## Sc4Hf3O12 (P-1)
HSE06 hybrid DFT results
theoretical lowest direct bandgap: 6.09 eV

## NaSbF6 (Fm-3m)
HSE06 hybrid DFT results
theoretical E_gap: 7.71 eV

## ScBeCsSe3 (Cmcm)
diffusion Monte Carlo on cohesion (with LDA's fixed nodes) results
E_coh (DMC): 4.22 eV per atom

## brucite Mg(OH)2 (P-3m1)
r²SCAN+rVV10 results
crystallographic density Dx: 2.47 g/cm³
decomposition energy (negative if stable): -21 meV atom⁻¹
E_coh: 4.35 eV per atom
expt.: density = 2.368 g/cm³ (brucite, at STP), cohesive energy = 2005.9 kJ/mol (enthalpy of atomisation at 298 K)

## InGeSe (R-3m)
r²SCAN+rVV10 results
crystallographic density Dx: 5.41 g/cm³
decomposition energy (negative if stable): 6 meV atom⁻¹
E_coh: 3.57 eV per atom

## Al8Mn4Pr (I4/mmm)
r2SCAN meta-GGA results
crystallographic density Dx: 4.61 g/cm³
decomposition energy (negative if stable): 14 meV atom⁻¹
N(EF): 0.33 per eV per atom

## Rb2MnO4 (Pnma)
r²SCAN+U results
G: 15 GPa
E-modulus: 38 GPa

## TaMnLaSrO6 (Pc)
r²SCAN+U results
bulk modulus K: 149 GPa

## Ga2AlPSe3 (Cm)
r²SCAN+rVV10 results
V/N: 23.2 Å³ per atom

## KSbS2 (C2/c)
AFQMC on cohesion (with the RPA's size correction) results
auxiliary-field QMC cohesive energy E_coh: 3.275 eV per atom
fraction of the cohesive energy due to electron correlation: 50 %

## MnCd2Te3 (I-4m2)
r2SCAN meta-GGA results
total magnetic moment per atom: 0.00 μB/atom

## CdHg2Te2Se (Imm2)
r2SCAN meta-GGA results
V/N: 33.2 Å³ per atom

## antiperovskite InNi3N
r2SCAN meta-GGA results
bulk modulus K: 203 GPa

## MnMg3O4 (Cmmm)
r²SCAN+U results
maximum atomic magnetic moment μ_max: 4.22 μB
Js: 0.00 T
energy of the lowest non-ferromagnetic order relative to the ferromagnetic state: -27 meV per magnetic atom

## BiInTe (P3m1)
r²SCAN+rVV10 results
bulk modulus K: 25 GPa

## CuAu-type HgTi
DFT-LDA results
V/N: 17.3 Å³ per atom
expt.: volume = 18.29 Å³/atom (diffraction)

## (2-21) WZrO4 surface (P-1)
r2SCAN meta-GGA results
surface energy σ: 1.48 J m⁻²

## VZn2O4 (Imma)
r²SCAN+U results
maximum atomic magnetic moment μ_max: 0.80 μB
Js: 0.00 T
energy of the lowest non-ferromagnetic order relative to the ferromagnetic state: -7 meV per magnetic atom

## MnZn3S4 (I-42m)
r2SCAN meta-GGA results
V/N: 20.1 Å³ per atom

## MnNiRhSn (F-43m)
r2SCAN meta-GGA results
ΔHf: -0.37 eV per atom

## Fe3Ge (Pm-3m)
r2SCAN meta-GGA results
V/N: 12.3 Å³ per atom
expt.: Fe3Ge (P63/mmc): volume = 12.21 Å³/atom (diffraction)

## AuBe5-type Ni5Zr
r2SCAN meta-GGA results
total magnetic moment per atom: 0.26 μB/atom

## Hf6Co8Be15 (Fm-3m), double counting: fixed, bands: pbesol, kelvin: 600
PBEsol+DMFT at 600 K with a fixed double counting results
magnetic-ion contribution to the states at the poorer edge of the DMFT gap (0 if there is no gap or a wide band sets it): 0.00 %

## NaCuSO4F (C2/c)
r²SCAN+U results
G: 27 GPa
E-modulus: 70 GPa

## AlSrBaSbO6 (F-43m)
diffusion Monte Carlo on cohesion (with LDA's fixed nodes, against r²SCAN) results
DMC correction to the cohesive energy: -0.07 eV per atom

## NaK2Cl3 (P-3m1)
TASK results
theoretical smallest vertical gap minus fundamental gap at the TASK level: 0.00 eV

## Ti2Fe4O9 (Cc)
r²SCAN+U results
total magnetic moment per atom: 0.00 μB/atom

## MgNa2GeO4 (P2/m)
r²SCAN+U results
crystallographic density Dx: 4.21 g/cm³

## CdNiLa (Cmcm)
r2SCAN meta-GGA results
bulk modulus K: 60 GPa

## Ta4NbGeB2 (I4/mcm)
r2SCAN meta-GGA results
V/N: 14.2 Å³ per atom

## (331) L21-AlTiNi2 surface, no spin
r2SCAN meta-GGA results
E_vac − EF: 3.94 eV

## Cu11V6O26 (P-1)
r²SCAN+U results
ΔHf: -1.56 eV per atom